Computed values

- Li2Mn(CO3)F2 (Pbam): HSE06 calculated band gap 5.71 eV
- cubic Laves phase PuCo<sub>2</sub>: r2SCAN calculated band gap 0.00 eV
- HgSO<sub>4</sub> (Pmn2<sub>1</sub>): HSE06 calculated band gap 3.25 eV; vs experiment: band gap 4.13 eV (298 K, UV-Vis-NIR transmittance)
- InAl<sub>2</sub>As<sub>3</sub> (P-4m2): r2SCANh calculated band gap 1.89 eV
- LiGeNbO5 (Pnma): HSE06 calculated band gap 5.25 eV
- LiZnAlS3 (Cc): TASK calculated band gap 5.31 eV
- RuIr<sub>2</sub>ZnGa<sub>2</sub>Ge<sub>2</sub> (Pnna): HSE06 calculated band gap 0.52 eV
- RbZnBrCl<sub>2</sub> (Pnma): DD-RSH-CAM with spin-orbit coupling calculated band gap 7.14 eV
- Ga<sub>2</sub>SnTe<sub>4</sub> (I422): HSE06 calculated band gap 1.20 eV
- LiZrPdIn (F-43m): HSE06 calculated band gap 0.82 eV
- Ra<sub>3</sub>Sn (Pnma): r2SCAN calculated band gap 0.00 eV
- ZrSnO<sub>4</sub> (Pmn2<sub>1</sub>): HSE06 calculated band gap 4.02 eV